Formula	Space group	System	Method	Remark	Result	measured
P3-type NaVS₂	-	uniaxially strained by -1% along [112̄0]	r²SCAN	not the ground state; doubtful: the cells may be in different spin or electronic states, so their differences needn't come from the stated change	mean density of states in a window of roughly ±0.2 eV centred on E_F 0.278 states/eV per atom; mean magnitude of the group velocity on the Fermi surface 1.766 10⁵ m/s; largest atomic spin magnetic moment 1.900 μ_B	-
Y₃Rh₂AuIn₃	P6̄2m, #189	-	WC	-	mean density of states in a window of roughly ±0.2 eV centred on E_F 0.647 states/eV per atom	-
Fe₃Pt	Pm3̄n, #223	uud spin arrangement	r²SCAN	-	mean density of states in a window of roughly ±0.2 eV centred on E_F 0.835 states/eV per atom; spin polarization near the Fermi level 5.20 %; largest atomic spin magnetic moment 3.058 μ_B; ΔE vs. the FM-start solution 245.6 meV per Fe atom	Fe3Pt (Pm-3m): ordered moment 2.7 μB (for Fe)
CoCu₃Al₆	P3m1, #156	uniaxially strained by -1.5% along [11̄00]	GGA-PBEsol	-	mean density of states in a window of roughly ±0.2 eV centred on E_F 0.193 states/eV per atom; energy difference ΔE with respect to the unstrained lattice 2.022 meV atom⁻¹; uniaxial tensile stress (negative in compression) -2.984 GPa	-
TiNi₅Cu₂	I4/mmm, #139	-	GGA-PBEsol	doubtful: the average over energy may be far from the value at the Fermi level itself, and can even change the other way	mean density of states in a window of roughly ±0.2 eV centred on E_F 0.701 states/eV per atom	-
La₄GeSi₃	Pmm2, #25	-	MGGAC	-	mean density of states in a window of roughly ±0.2 eV centred on E_F 0.814 states/eV per atom	-
NaUN₄	R3̄m, #166	-	MS-PBEl	-	mean density of states in a window of roughly ±0.2 eV centred on E_F 0.684 states/eV per atom	-
CoNiAl₂	Pmma, #51	-	vdW-DF-cx	-	mean density of states in a window of roughly ±0.2 eV centred on E_F 0.559 states/eV per atom	-